DFT results

Formula, Symmetry, System, Method, Remark, Result, experiment
SnZrBa2O6, Fm-3m, at 2 GPa, PBEsol, -, a-axis length 8.267 Å; ρ_calc 6.825 g cm⁻³; mean distance to the closest neighbouring atom 2.234 Å; minimum first-shell coordination distance d_min of Ba 2.923 Å; longest Ba bond length in the first coordination shell 2.923 Å; volume strain εV -1.214 %, -
GaNiTb, Pnma, -, PBE, -, a-axis length 6.873 Å; b 4.295 Å; cell length c 7.353 Å, -
ZrHf2Si3N8, P1, -, PBEsol, -, a-axis length 5.730 Å; b 5.735 Å; cell length c 5.752 Å; ρ_calc 6.611 g cm⁻³; mean distance to the closest neighbouring atom 1.804 Å, -
Ga3Pt2CoTb3, P-62m, -, PBE, -, a-axis length 7.128 Å; cell length c 3.954 Å, -
MnNi2Sr7O12, C2, -, PBE+U, -, a-axis length 9.559 Å; b 9.705 Å; cell length c 6.778 Å; β (conventional cell) 92.10 °, -
NiAgCo, P3m1, -1.5% uniaxial strain along [0001], PBEsol, doubtful, a-axis length 2.635 Å; cell length c 6.281 Å; ρ_calc 9.918 g cm⁻³; mean distance to the closest neighbouring atom 2.461 Å; minimum first-shell coordination distance d_min of Ag 2.635 Å; longest Ag bond length in the first coordination shell 2.710 Å, -
BiLi2SbO6, P4/m, at 6 GPa, PBE, -, a-axis length 5.448 Å; cell length c 4.007 Å; ρ_calc 6.153 g cm⁻³; mean distance to the closest neighbouring atom 2.064 Å, -
NbFeCaSrO6, F-43m, at 10 GPa, PBE, -, a-axis length 7.653 Å; ρ_calc 5.519 g cm⁻³; mean distance to the closest neighbouring atom 2.047 Å; minimum first-shell coordination distance d_min of Ca 2.706 Å; longest Ca bond length in the first coordination shell 2.706 Å; volume strain εV -7.577 %, -
C54 titanium disilicide, Fddd, -1% uniaxial strain along [001], PBE, -, a-axis length 4.818 Å; b 8.271 Å; cell length c 8.472 Å; ρ_calc 4.094 g cm⁻³; mean distance to the closest neighbouring atom 2.525 Å; minimum first-shell coordination distance d_min of Ti 2.539 Å, "TiSi2 (Fddd): a = 4.8, b = 8.268, c = 8.552 Å (diffraction, on the paper's own axes); unstrained TiSi2 (orthorhombic, Fddd): density 4.15 g/cm³ (theoretical density)"
orthorhombic CuSrO2, -, -, PBEsol, -, a-axis length 3.567 Å; b 16.05 Å; cell length c 3.917 Å; ρ_calc 5.427 g cm⁻³; mean distance to the closest neighbouring atom 2.026 Å, "a = 3.577, b = 16.342, c = 3.918 Å (orthorhombic zigzag-chain, single crystal, Cmcm setting, on the paper's own axes), density 5.32 g/cm³ (single crystal, X-ray density)"
Nb2ZnCdS7, C2, -, PBEsol, -, a-axis length 7.464 Å; b 10.78 Å; cell length c 6.410 Å; ρ_calc 3.826 g cm⁻³; mean distance to the closest neighbouring atom 2.289 Å; β (conventional cell) 98.33 °, -
Pb2SSe, R-3m, +1.5% uniaxial strain along [0001], PBE, -, a-axis length 4.294 Å; cell length c 21.46 Å; ρ_calc 7.636 g cm⁻³; mean distance to the closest neighbouring atom 3.038 Å; minimum first-shell coordination distance d_min of Pb 3.019 Å; longest Pb bond length in the first coordination shell 3.097 Å, -
In3Ga2AlAs6, P-4m2, -, PBEsol, -, a-axis length 4.153 Å; cell length c 17.65 Å; ρ_calc 5.238 g cm⁻³; mean distance to the closest neighbouring atom 2.512 Å; minimum first-shell coordination distance d_min of As 2.476 Å; longest As bond length in the first coordination shell 2.617 Å, -
ordered Cd0.5Zn0.5Se0.5Te0.5, P3m1, -, PBEsol, -, a-axis length 4.264 Å; cell length c 7.132 Å; ρ_calc 5.684 g cm⁻³; mean distance to the closest neighbouring atom 2.587 Å, -
ordered ZnS0.2Se0.6Te0.2, Imm2, +0.8% biaxial strain in the (001) plane, PBE, -, a-axis length 4.117 Å; b 4.118 Å; cell length c 28.46 Å; ρ_calc 4.979 g cm⁻³; mean distance to the closest neighbouring atom 2.483 Å; minimum first-shell coordination distance d_min of Se 2.491 Å, -
TiV4Si3, I4/mcm, +1.5% biaxial strain in the (001) plane, PBE, -, a-axis length 9.683 Å; cell length c 4.677 Å; ρ_calc 5.088 g cm⁻³; mean distance to the closest neighbouring atom 2.481 Å; minimum first-shell coordination distance d_min of Ti 2.339 Å; longest Ti bond length in the first coordination shell 2.614 Å, -
ordered Si0.5Ge0.25Sn0.25, P-4m2, -0.8% uniaxial strain along [110], PBE, -, a-axis length 4.109 Å; cell length c 5.862 Å; ρ_calc 4.152 g cm⁻³; mean distance to the closest neighbouring atom 2.494 Å; minimum first-shell coordination distance d_min of Sn 2.588 Å; longest Sn bond length in the first coordination shell 2.588 Å, -
Ru3FeNi4, R-3m, at 2.5 GPa, PBE, -, a-axis length 5.157 Å; cell length c 12.62 Å; ρ_calc 10.17 g cm⁻³; mean distance to the closest neighbouring atom 2.577 Å; minimum first-shell coordination distance d_min of Ru 2.577 Å; longest Ru bond length in the first coordination shell 2.579 Å, -
SnPb2Se3, Pmmm, at 3 GPa, PBEsol, -, a-axis length 3.613 Å; b 7.237 Å; cell length c 10.87 Å; ρ_calc 9.002 g cm⁻³; mean distance to the closest neighbouring atom 3.111 Å; minimum first-shell coordination distance d_min of Pb 3.125 Å, -
NiDy4As, P4/mcc, -, PBE, -, a-axis length 6.832 Å; cell length c 6.387 Å, -
CoRuMo2Ta4, R-3m, +2% biaxial strain in the (0001) plane, PBEsol, -, a-axis length 4.536 Å; cell length c 21.39 Å; ρ_calc 14.06 g cm⁻³; mean distance to the closest neighbouring atom 2.656 Å; minimum first-shell coordination distance d_min of Co 2.651 Å; longest Co bond length in the first coordination shell 2.763 Å, -
NbV2TiO8, Pmmm, at 20 GPa, PBEsol, -, a-axis length 2.870 Å; b 6.344 Å; cell length c 6.393 Å; ρ_calc 5.287 g cm⁻³; mean distance to the closest neighbouring atom 1.902 Å; minimum first-shell coordination distance d_min of V 1.902 Å, -
Ti3CaBa2O9, Amm2, -1.5% biaxial strain in the (001) plane, PBE, -, a-axis length 3.879 Å; b 5.616 Å; cell length c 17.45 Å; ρ_calc 5.261 g cm⁻³; mean distance to the closest neighbouring atom 2.031 Å; minimum first-shell coordination distance d_min of O 1.830 Å, -
Co3Sn2S2, R-3m, no spin, PBE, -, a-axis length 5.378 Å; cell length c 13.18 Å; ρ_calc 7.220 g cm⁻³; mean distance to the closest neighbouring atom 2.311 Å, "Co3Sn2S2 (rhombohedral, R-3m): a = 5.369 Å (300 K), density 7.29 g/cm³ (123 K, calculated from X-ray cell)"
AlGa2N3, R3, +1.2% biaxial strain in the (0001) plane, PBE, -, a-axis length 5.586 Å; cell length c 15.44 Å; ρ_calc 4.976 g cm⁻³; mean distance to the closest neighbouring atom 1.940 Å; minimum first-shell coordination distance d_min of Ga 1.966 Å; longest Ga bond length in the first coordination shell 1.998 Å, -
GaIn2P3, Imm2, +0.8% uniaxial strain along [010], PBEsol, -, a-axis length 4.042 Å; b 12.24 Å; cell length c 5.720 Å; ρ_calc 4.602 g cm⁻³; mean distance to the closest neighbouring atom 2.423 Å; minimum first-shell coordination distance d_min of In 2.529 Å, -
MoTa, Cmmm, +0.75% biaxial strain in the (100) plane, PBE, -, a-axis length 3.217 Å; b 4.695 Å; cell length c 4.514 Å; ρ_calc 13.49 g cm⁻³; mean distance to the closest neighbouring atom 2.772 Å; minimum first-shell coordination distance d_min of Mo 2.772 Å, -
PtNiAg2O4, Pc, -, PBE+U, -, a-axis length 5.933 Å; b 5.561 Å; cell length c 8.534 Å; β (conventional cell) 129.5 °, -
ordered Ge0.75Si0.25O2, C2/m, +2% uniaxial strain along [001], r2SCAN, -, a-axis length 8.617 Å; b 5.637 Å; cell length c 4.449 Å; ρ_calc 5.746 g cm⁻³; mean distance to the closest neighbouring atom 1.825 Å; minimum first-shell coordination distance d_min of Ge 1.853 Å, -
MoWZr, Imma, +0.5% biaxial strain in the (001) plane, PBEsol, -, a-axis length 5.344 Å; b 5.391 Å; cell length c 7.509 Å; ρ_calc 11.39 g cm⁻³; mean distance to the closest neighbouring atom 2.818 Å; minimum first-shell coordination distance d_min of Mo 2.670 Å, -
SrCaMoWO8, I-4, +2% biaxial strain in the (001) plane, PBE, -, a-axis length 5.511 Å; cell length c 11.64 Å; ρ_calc 5.030 g cm⁻³; mean distance to the closest neighbouring atom 1.921 Å; minimum first-shell coordination distance d_min of Sr 2.567 Å; longest Sr bond length in the first coordination shell 2.683 Å, -
ordered WGe0.5Si1.5, Imma, at 1.5 GPa, PBE, -, a-axis length 4.596 Å; b 9.205 Å; cell length c 7.950 Å; ρ_calc 10.36 g cm⁻³; mean distance to the closest neighbouring atom 2.611 Å; minimum first-shell coordination distance d_min of W 2.597 Å, -